Computed values

With DFT-r2SCAN, we obtain for Sr2CuFeO6 (P4/mmm) a K0 of 158 GPa.
Calculations on In2SbSe (P4/mmm, no. 123) with DFT-PBEsol yield an atomic volume of 26 Å³ per atom.
With DFT-r2SCAN, we obtain for α-GaPO4 a magnetic moment of 0.0 μB/atom.
With DFT-PBEsol, we obtain for Ti3P-type Ta3Si a rigidity modulus of 93 GPa and an elastic modulus of 245 GPa.
Calculations on TaNi2Te2 (Pnma, no. 62) with r2SCAN+rVV10 yield an atomic volume of 20 Å³ per atom. Experimentally, it has a volume of 19.68 Å³/atom (diffraction).
Calculations on BaSn2S5 (Pccn, no. 56) with the study of doping limits (r2SCAN, against HSE06's band edges) yield a p-type dopability limit above the valence band edge of 0.73 eV.
Calculations on Dy2Fe12Al5 (R3m) with DFT-r2SCAN yield a rigidity modulus of 63 GPa and an elastic modulus of 158 GPa.
With DFT-r2SCAN, we obtain for Ca3Pd3Hg (Cmcm, no. 63) a rigidity modulus of 21 GPa and an elastic modulus of 57 GPa.
Calculations on CdSO4 (Cmcm, no. 63) with DFT-HSE06 yield a theoretical minimum direct band gap of 5.33 eV, a theoretical band-gap energy (incl. SOC) of 4.99 eV, a crystallographic density Dx of 4.29 g/cm³ and an energy relative to competing phases of -79 meV/atom. Experimentally, CdSO4 (orthorhombic, Pmn21) has a density of 4.691 g/cm³.
Calculations on CuGeO3 (P21/c, no. 14) with r2SCAN+U+rVV10 yield a K0 of 187 GPa. In the lab, CuGeO3 (Pmma) shows a bulk modulus of 40 GPa.
With DFT-r2SCAN, we obtain for the YAu4Si2(010) surface (Cmmm, no. 65) a surface energy per unit area of 0.9 J/m².
Calculations on BaSr3Sb2O (I4mm, no. 107) with r2SCAN+rVV10 yield a rigidity modulus of 28 GPa and an elastic modulus of 68 GPa.
Calculations on Cd2GeAs4 (Pnma, no. 62) with DFT-r2SCAN yield a high-frequency dielectric constant ε∞ (r2SCAN) of 13.88.
Calculations on the CdGa4P4S(11-23) surface (R3m, no. 160) with r2SCAN+rVV10 (remark: may be polar) yield a surface energy per unit area of 1.1 J/m².
Calculations on Ga7Te10 (R32, no. 155) with DFT-r2SCAN yield a crystallographic density Dx of 5.28 g/cm³, an energy relative to competing phases of -3 meV/atom and an E_coh of 2.92 eV/atom.
With DFT-r2SCAN, we obtain for the HfTi2C(130) surface (Cmmm, no. 65) a surface energy per unit area of 2.1 J/m².
With DFT-r2SCAN, we obtain for the Hf2CuSi2(001) surface (C2/m, no. 12) an E_vac − EF of 4.8 eV.
With DFT-r2SCAN, we obtain for Ca3Au4 (R-3, no. 148) an atomic volume of 23 Å³ per atom.
Calculations on ordered Zr0.75Ti0.25O2 (I-42m, no. 121) with r2SCAN+rVV10 yield an area fraction of {001} facets in the Wulff shape of 3.9 %.
With DFT-r2SCAN, we obtain for ordered Ge0.5Si0.5S2 (I-4, no. 82) an electron band mass of 1.13 mₑ.
With vdW-DF-cx, we obtain for Bi2MnTe4 (R-3m, no. 166) a maximum magnetic moment on an individual atom of 4.21 μ_B, a magnetization of 0.00 T and a FM stabilisation energy against the most favourable competing order of -19 meV per magnetic atom. In experiments on it, the ordered moment is 4.04 μB (for Mn, 10 K, neutron powder diffraction).
With DFT-r2SCAN, we obtain for the TiAlSi(010) surface (Cmcm, no. 63) a surface energy per unit area of 1.5 J/m².
With DFT-r2SCAN, we obtain for Sc2BiP (P63/mmc, no. 194) a crystallographic density Dx of 6.05 g/cm³, an energy relative to competing phases of 31 meV/atom, an E_coh of 4.67 eV/atom and an electronic DOS g(EF) of 0.44 per eV per atom.
Calculations on the sodium interstitial in Al4GeO8 (C2/m, no. 12) with the study of a defect (r2SCAN, against HSE06's band edges, with one trapped carrier's self-interaction removed) yield a mid-gap defect formation energy in the most favourable chemical-potential limit of 0.24 eV and a ΔEf of the interstitial (EF at mid-gap, μ of the pure element) of -1.61 eV.